PET-OMat-S (machine-learned potential) run on trigonal Ti2HfCN2 in P3m1, No. 156, W at the Hf position, site fraction 1/4 finished: substitutional energy = 2.6 eV
PBE run on monoclinic Sc4In3N7 in C2/m, No. 12, O at the N position (site 3 of 4), site fraction 1/14 finished: substitutional energy = -2.4 eV
PBE run on triclinic Al6PAs3Sb2 in P1, No. 1, Sn at the As position (site 3 of 3), site fraction 1/6 finished: unit-cell parameter a = 4.158 Å, b-axis length = 7.208 Å, c-axis length = 11.12 Å, avg. dopant–NN distance (4 neighbors) = 2.622 Å, relative change in volume per atom = 2.230 %
PBE run on gamma-TaNO finished: atomic volume = 14 Å³ per atom; vs expt.: volume = 13.51 Å³/atom (diffraction)
PBE run on monoclinic KSb in P21/c, No. 14 finished: unit-cell parameter a = 7.297 Å, b-axis length = 7.094 Å, c-axis length = 13.58 Å, calculated density = 3.355 g/cm^3, avg. NN distance r_NN = 3.239 Å, β angle of the conventional unit cell = 115.0 degrees; vs expt.: a = 7.156, b = 6.917, c = 13.355 Å (diffraction, on the paper's own axes), density = 3.52 g/cm³ (X-ray)
PBEsol run on Co5Pt in P2/m, (001) surface, 12.2 Å film finished: avg. NN distance r_NN = 2.443 Å, extent of the slab's atomic coordinates along the surface normal = 10.28 Å, smallest interatomic separation = 2.394 Å
r2SCAN run on monoclinic Nb2Cr2CN in P21/m, No. 11 finished: density of states N(E) averaged over approximately E_F ± 0.4 eV = 0.427 states/eV per atom
LAK run on rhombohedral SnGeSSe in R3m, No. 160, neutral antisite Se on the Sn sublattice, 28-site supercell, all Δμ = 0 relative to the elemental phases (remark: doubtful: it includes the strain energy of another functional's geometry) finished: E_form = 1.2 eV
PBE+D3(BJ) run on triclinic hafnium tetrachloride in P-1, No. 2, neutral vacancy on the Hf sublattice, Cl-rich limit, 30-atom supercell finished: E_form = 0.7 eV
PBE0@PBE run on trigonal CaMg2Bi2 in P-3m1, No. 164 finished: computed electronic band gap = 1.7 eV
PET-OMat-S (machine-learned potential) run on orthorhombic AuIn4 in Ccce, No. 68, (110) surface, film thickness 5.6 Å finished: surface energy per unit area = 0.4 J/m2
PET-OMAD-S (machine-learned potential) run on trigonal InSc2N3 in P-3m1, No. 164, (10-10) surface, film thickness 5.6 Å finished: surface energy per unit area = 2.8 J/m2